DFT results

formula	space group	case	theory	remark	result	lab value
chalcopyrite AgGaSe2	I-42d	temperature: 300	HSE06 hybrid DFT	-	largest eigenvalue of the κ_l tensor at room temperature (HSE06 + BTE) 1.22 W/(m K); direction-averaged LTC in the isotopically pure limit at room temperature (phonon BTE at the HSE06 level) 1.21 W/(m K); four-phonon scattering fraction for heat-carrying phonons at room temperature (BTE, HSE06) 26.8 %; phonon mean free path at 50% cumulative lattice thermal conductivity at room temperature (BTE, HSE06) 30.6 nm; κ_L along a at room temperature (HSE06, BTE) 1.22 W/(m K); lattice thermal conductivity along the b axis at room temperature from the Boltzmann transport equation with HSE06 1.22 W/(m K)	thermal conductivity 1.1 W/(m K) (single crystal, in the basal plane)
tetradymite-type Sb2Te2Se	R-3m	temperature: 300	HSE06+D3	k-mesh untested	largest eigenvalue of the κ_l tensor at room temperature (HSE06 + BTE) 3.23 W/(m K); direction-averaged LTC in the isotopically pure limit at room temperature (phonon BTE at the HSE06 level) 2.41 W/(m K); κ_L along a at room temperature (HSE06, BTE) 3.23 W/(m K); lattice thermal conductivity along the b axis at room temperature from the Boltzmann transport equation with HSE06 3.23 W/(m K); phonon thermal conductivity along c at room temperature from Boltzmann transport calculations with the HSE06 hybrid functional 0.72 W/(m K)	-
cubic Sr2OsH6	Fm-3m	temperature: 300	HSE06 hybrid DFT	-	largest eigenvalue of the κ_l tensor at room temperature (HSE06 + BTE) 12.74 W/(m K); direction-averaged LTC in the isotopically pure limit at room temperature (phonon BTE at the HSE06 level) 13.00 W/(m K); four-phonon scattering fraction for heat-carrying phonons at room temperature (BTE, HSE06) 15.0 %; phonon mean free path at 50% cumulative lattice thermal conductivity at room temperature (BTE, HSE06) 47.5 nm; κ_L along a at room temperature (HSE06, BTE) 12.74 W/(m K); lattice thermal conductivity along the b axis at room temperature from the Boltzmann transport equation with HSE06 12.74 W/(m K)	-
orthorhombic Ta3O7F	Cmm2	temperature: 300	HSE06 hybrid DFT	-	largest eigenvalue of the κ_l tensor at room temperature (HSE06 + BTE) 16.63 W/(m K); direction-averaged LTC in the isotopically pure limit at room temperature (phonon BTE at the HSE06 level) 10.49 W/(m K); four-phonon scattering fraction for heat-carrying phonons at room temperature (BTE, HSE06) 12.8 %; phonon mean free path at 50% cumulative lattice thermal conductivity at room temperature (BTE, HSE06) 19.9 nm; κ_L along a at room temperature (HSE06, BTE) 7.40 W/(m K); lattice thermal conductivity along the b axis at room temperature from the Boltzmann transport equation with HSE06 7.44 W/(m K)	-
orthorhombic strontium metatantalate (SrTa2O6)	Pbcn	-	HSE06 hybrid DFT	-	largest eigenvalue of the κ_l tensor at room temperature (HSE06 + BTE) 5.15 W/(m K)	-
orthorhombic stannous sulfide (SnS)	Pnma	temperature: 300	HSE06+D3	-	largest eigenvalue of the κ_l tensor at room temperature (HSE06 + BTE) 4.27 W/(m K); direction-averaged LTC in the isotopically pure limit at room temperature (phonon BTE at the HSE06 level) 2.85 W/(m K); four-phonon scattering fraction for heat-carrying phonons at room temperature (BTE, HSE06) 9.9 %; phonon mean free path at 50% cumulative lattice thermal conductivity at room temperature (BTE, HSE06) 12.3 nm; κ_L along a at room temperature (HSE06, BTE) 1.94 W/(m K); lattice thermal conductivity along the b axis at room temperature from the Boltzmann transport equation with HSE06 4.27 W/(m K)	thermal conductivity 2.42 W/(m K) (single crystal, 300 K, light flash and DSC)
monoclinic Sr2Sn3O8	C2/m	temperature: 300	HSE06 hybrid DFT	-	largest eigenvalue of the κ_l tensor at room temperature (HSE06 + BTE) 11.20 W/(m K); direction-averaged LTC in the isotopically pure limit at room temperature (phonon BTE at the HSE06 level) 9.24 W/(m K); four-phonon scattering fraction for heat-carrying phonons at room temperature (BTE, HSE06) 3.2 %; phonon mean free path at 50% cumulative lattice thermal conductivity at room temperature (BTE, HSE06) 73.7 nm; κ_L along a at room temperature (HSE06, BTE) 7.15 W/(m K); lattice thermal conductivity along the b axis at room temperature from the Boltzmann transport equation with HSE06 9.65 W/(m K)	-
orthorhombic BaAlO(BO3)	Cccm	-	HSE06 hybrid DFT	-	largest eigenvalue of the κ_l tensor at room temperature (HSE06 + BTE) 3.77 W/(m K)	-
iridarsenite (IrAs2)	P21/c	-	HSE06 hybrid DFT	-	largest eigenvalue of the κ_l tensor at room temperature (HSE06 + BTE) 39.74 W/(m K)	-
orthorhombic Ga2Al2Sb2O9	Pbam	temperature: 300	HSE06 hybrid DFT	-	largest eigenvalue of the κ_l tensor at room temperature (HSE06 + BTE) 11.47 W/(m K); direction-averaged LTC in the isotopically pure limit at room temperature (phonon BTE at the HSE06 level) 9.38 W/(m K); four-phonon scattering fraction for heat-carrying phonons at room temperature (BTE, HSE06) 4.3 %; phonon mean free path at 50% cumulative lattice thermal conductivity at room temperature (BTE, HSE06) 108.6 nm; κ_L along a at room temperature (HSE06, BTE) 7.89 W/(m K); lattice thermal conductivity along the b axis at room temperature from the Boltzmann transport equation with HSE06 8.56 W/(m K)	-
monoclinic lutetium oxide fluoride (LuOF)	P2_1/c	-	HSE06 hybrid DFT	-	largest eigenvalue of the κ_l tensor at room temperature (HSE06 + BTE) 8.83 W/(m K)	-
HgCd4S5	R3m	temperature: 300	HSE06 hybrid DFT	-	largest eigenvalue of the κ_l tensor at room temperature (HSE06 + BTE) 5.10 W/(m K); direction-averaged LTC in the isotopically pure limit at room temperature (phonon BTE at the HSE06 level) 4.40 W/(m K); four-phonon scattering fraction for heat-carrying phonons at room temperature (BTE, HSE06) 29.9 %; phonon mean free path at 50% cumulative lattice thermal conductivity at room temperature (BTE, HSE06) 39.3 nm; κ_L along a at room temperature (HSE06, BTE) 5.10 W/(m K); lattice thermal conductivity along the b axis at room temperature from the Boltzmann transport equation with HSE06 5.10 W/(m K)	-
monoclinic YScO2(O2)	Cm	-	HSE06 hybrid DFT	-	largest eigenvalue of the κ_l tensor at room temperature (HSE06 + BTE) 12.78 W/(m K)	-
chalcopyrite MgSnAs2	I-42d	-	HSE06 hybrid DFT	-	largest eigenvalue of the κ_l tensor at room temperature (HSE06 + BTE) 14.56 W/(m K)	-
SbO(AsO4)	P212121	-	HSE06 hybrid DFT	-	largest eigenvalue of the κ_l tensor at room temperature (HSE06 + BTE) 7.14 W/(m K)	-
rhombohedral PbGe(BO3)2	R-3	-	HSE06 hybrid DFT	-	largest eigenvalue of the κ_l tensor at room temperature (HSE06 + BTE) 5.90 W/(m K)	-